{"compound": "B1 InSb", "method": "hybrid DFT (HSE06)", "computed band gap [eV]": 0.00, "measured": "InSb (ZnS type, F-43m): band gap = 0.17 eV (298 K)"}
{"compound": "O3Sc2", "space_group": "R-3c", "system": "+2% axial strain in the [0001] direction", "method": "revTPSS", "computed band gap [eV]": 4.40, "measured": "unstrained O3Sc2 (Ia-3): band gap = 5.7 eV"}
{"compound": "Mn2NdSi2", "space_group": "I4/mmm", "system": "-1% axial strain in the [001] direction", "method": "DFT-PBEsol", "computed band gap [eV]": 0.00}
{"compound": "AsIn3PSb", "space_group": "Imm2", "system": "-0.75% (100) biaxial strain", "method": "DFT (r2SCAN)", "computed band gap [eV]": 0.00}
{"compound": "ZnAl2P2I2", "space_group": "R3m", "system": "at 4 GPa", "method": "rev-vdW-DF2", "computed band gap [eV]": 0.00}
{"compound": "In2Ga2AlAs5", "space_group": "R3m", "method": "RPBE", "computed band gap [eV]": 0.16}
{"compound": "BiSbSe3", "system": "sheet, +1% biaxial strain in its plane", "method": "HSEsol", "computed band gap [eV]": 0.88}
{"compound": "BiO4Sb", "space_group": "P2_1/c", "system": "-3% (001) biaxial strain", "method": "HSE06@PBE", "computed band gap [eV]": 2.78}
{"compound": "I2NbO", "system": "2D form", "method": "hybrid DFT (HSE06)", "computed band gap [eV]": 1.90}
{"compound": "B1 INa", "system": "at 1.5 GPa", "method": "PBE+D3(BJ)", "computed band gap [eV]": 3.77, "measured": "INa (Fm-3m) at ambient pressure: band gap = 5.9 eV"}
{"compound": "CoGeMnSi", "space_group": "P2_1", "system": "+2% (001) biaxial strain", "method": "DFT-PBEsol", "computed band gap [eV]": 0.00}
{"compound": "YbTe", "space_group": "Fm-3m", "method": "MS2", "remark": "4f levels left out", "computed band gap [eV]": 1.43, "measured": "band gap = 2.0 eV"}
{"compound": "GaN", "space_group": "Fm-3m", "system": "keeping the AlN lattice", "method": "HSEsol", "computed band gap [eV]": 2.86, "measured": "unstrained GaN (P63mc): band gap = 3.34 eV"}
{"compound": "LiZnB2", "space_group": "P-6m2", "system": "at 6 GPa", "method": "DFT-PBEsol", "computed band gap [eV]": 0.00}
{"compound": "HfO4Zr", "space_group": "R-3m", "method": "HSE06@PBE", "computed band gap [eV]": 5.52}
{"compound": "GeO4Sn", "space_group": "I-4", "method": "PBE+D3", "computed band gap [eV]": 2.72}
{"compound": "Ge2PbSe3", "space_group": "P-3m1", "method": "DFT (LDA)", "computed band gap [eV]": 0.00}
{"compound": "AgCuO", "space_group": "Cmme", "method": "DFT-PBEsol", "computed band gap [eV]": 0.19}
{"compound": "rhombohedral BaO3Ti", "system": "+3% axial strain in the [0001] direction", "method": "PW91", "computed band gap [eV]": 2.44, "measured": "unstrained BaO3Ti (tetragonal, P4mm): band gap = 3.3 eV"}
{"compound": "Ba2Hf3O9Sr", "space_group": "P-3m1", "method": "DFT-PBE", "computed band gap [eV]": 3.60}
{"compound": "Ga13Ge2", "space_group": "R-3m", "method": "DFT-PBE", "computed band gap [eV]": 0.00}
{"compound": "MgTe", "space_group": "Fm-3m", "method": "GLLB-SC", "computed band gap [eV]": 1.79, "measured": "MgTe (phase not stated): band gap = 3.49 eV"}
{"compound": "O5TiW", "space_group": "Pmn2_1", "system": "+1% (001) biaxial strain, out-of-plane dimension fixed", "method": "DFT-PBE", "computed band gap [eV]": 1.37}
{"compound": "Bi2InS9Sb3", "system": "2D form", "method": "HSE06@PBE", "computed band gap [eV]": 1.31}
{"compound": "GeO6Sc2Zn", "space_group": "P-6m2", "method": "DFT (LDA)", "computed band gap [eV]": 0.35}
{"compound": "Mg5Cd3S8", "space_group": "P222", "method": "WC", "computed band gap [eV]": 2.40}
{"compound": "CSn", "space_group": "P6_3mc", "system": "starting from P63mc structure 1", "method": "HSE06+D3(BJ)", "computed band gap [eV]": 1.52}
{"compound": "O6PbSnZr2", "space_group": "Pmm2", "system": "+1.5% axial strain along [010] at fixed cross-section", "method": "HSE06@PBE", "computed band gap [eV]": 2.48}
{"compound": "Fe7Mo", "space_group": "Im-3m", "method": "LDA (VWN)", "computed band gap [eV]": 0.00}
{"compound": "O8Sn7Zn", "space_group": "Pmm2", "system": "-0.5% (001) biaxial strain", "method": "DFT (LDA)", "computed band gap [eV]": 0.59}
{"compound": "W3ReS2Se6", "space_group": "Pm", "system": "+0.5% biaxial strain in the (001) plane", "method": "DFT (LDA)", "computed band gap [eV]": 0.00}
{"compound": "FK2O3P", "space_group": "Pnma", "system": "+2.4% axial strain along [100] at fixed cross-section", "method": "HSE06@PBE", "computed band gap [eV]": 6.35}